Formula; Symmetry; Case; Theory; Remark; Result; measured
Sr2CaCu; P4mm; -; DFT-PBEsol; -; "single-crystal elastic constant C44 12.63 GPa; ħω_p (directional average) 3.375 eV; free-carrier plasma energy in the ab plane 3.159 eV; Drude ħω_p (c-axis component) 3.770 eV; direction-averaged ρλ 20.21 10⁻¹⁶ Ω m²; bulk resistivity × MFP, basal plane 21.32 10⁻¹⁶ Ω m²"; -
CsAg2I3; Immm, No. 71; -; DFT-r2SCAN; -; E_form -0.92 eV/atom; -
Sc4PdNi2Cu; R-3m, No. 166; strained +4.5% in shear between [0001] and [1-100]; PET-OMAD-S (machine-learned potential); -; "energy difference ΔE with respect to the unstrained lattice 4.017 meV atom⁻¹; tangential stress 1.796 GPa"; -
AgIn2NiSb2; F222, No. 22; -; MACE-MPA-0 (machine-learned potential); -; largest normal-mode wavenumber at the simulation cell's Brillouin-zone center 143.5 cm-1; -
CsAcTeSe; R3m; +0.5% uniaxial strain along [11-20]; DFT-r2SCAN; -; ε(0) 11.0; -
MgO; Fm-3m; -1% uniaxial strain along [001]; DFT-PBEsol; -; cell volume per atom 9.3 Å3/atom; unstrained MgO (Fm-3m): volume = 9.35 Å³/atom (300 K, diffraction)
RuRh2Zn; P4/mmm, No. 123; -; rev-vdW-DF2; -; E_form -0.15 eV/atom; -
Lu2InSn3O6; C2/m, No. 12; ε_biax = -3% in the (010) plane, all other strains zero; SevenNet-l3i5 (machine-learned potential); without LO-TO splitting; ω_max(Γ) 538 cm-1; -
Ti3GaC; Cmcm; -; r²SCAN+SOC; -; mean density of states in a window of roughly ±0.4 eV centred on E_F 0.615 states/eV per atom; -
ZrRuCo2C; P4/mmm, No. 123; -; DFT-PBEsol; -; calculated band gap E_g 0.00 eV; -
Ba2TaSnO6; P4/mmm; +1.5% uniaxial strain along [110], other dimensions held; TM; -; "mean density of states in a window of roughly ±0.2 eV centred on E_F 0.100 states/eV per atom; energy difference ΔE with respect to the unstrained lattice 2.268 meV atom⁻¹; stress along the uniaxial loading direction (positive for tension) 3.850 GPa"; -
Hf2Si3C5; Imm2, No. 44; -; PET-OMat-S (machine-learned potential); -; bulk modulus B_0 185 GPa; -
Sr2FeO2Cl2; I4/mmm, No. 139; -; DFT-r2SCAN; -; E_form -2.47 eV/atom; -
TaNb3Ni2; Fmm2; on the lattice of TaW3Ni2; SevenNet-l3i5 (machine-learned potential); -; wavenumber of the lowest-lying optical phonon at the Brillouin zone centre (negative if imaginary) 109.2 cm-1; -
Ti2SSe3; Pm, No. 6; +3% [100] uniaxial strain; DFT-PBEsol; -; mean density of states in a window of roughly ±0.2 eV centred on E_F 0.264 states/eV per atom; -
TaCoNiCu; Pmmm, No. 47; -; DFT-HSE06; doubtful: a missing or small moment may come from starting with too little spin, or none; E_form 0.18 eV/atom; -